* Sr4In2PN in Amm2, -1% uniaxial strain along [100]: DFT-PBE cell length a 5.503 Å, b 3.941 Å, lattice parameter c 22.45 Å, ρ 4.264 g cm⁻³, average nearest-neighbor distance ⟨dNN⟩ 2.845 Å, shortest center-to-vertex distance in the P coordination polyhedron 2.877 Å
* rhombohedral Sn4P3 (tetratin triphosphide) in R-3m, -0.75% [11-20] uniaxial strain: rev-vdW-DF2 near-Fermi-level density of states (DOS, window half-width ≈ 0.2 eV) 0.307 states/eV per atom, strain energy Es 0.332 meV atom⁻¹, stress along the uniaxial loading direction (positive for tension) -0.630 GPa
* tetragonal V2Sc2GeSi in P4mm, +2% [100] uniaxial strain: DFT-PBEsol near-Fermi-level density of states (DOS, window half-width ≈ 0.2 eV) 0.990 states/eV per atom, spin polarization near EF 0.90 %, highest spin magnetic moment among all atomic sites 0.133 μ_B
* monoclinic In3Sb3SeTe8 in Cm, +1.6% (001) biaxial strain: PET-OMat-S+D3(BJ) (machine-learned potential) average volume per atom 30.2 Å³ per atom
* rock salt titanium nitride: DFT (LDA) average volume per atom 9.1 Å³ per atom; vs measured: volume 9.49 Å³/atom (diffraction)
* trigonal Cd6S3SeTe2 in P3m1: r²SCAN+D3(BJ) (remark: doubtful: the gap is so narrow that the bands may be inverted) direction-averaged hole mass mh (harmonic mean) 0.265 m0
* Y2AlGaO6 in R3: DFT-PBEsol formation energy from the elements -3.11 eV per atom
* RbScPBr in R3m: MACE-MPA-0 (machine-learned potential) (remark: without LO-TO splitting) highest Γ-point phonon frequency 279 cm^-1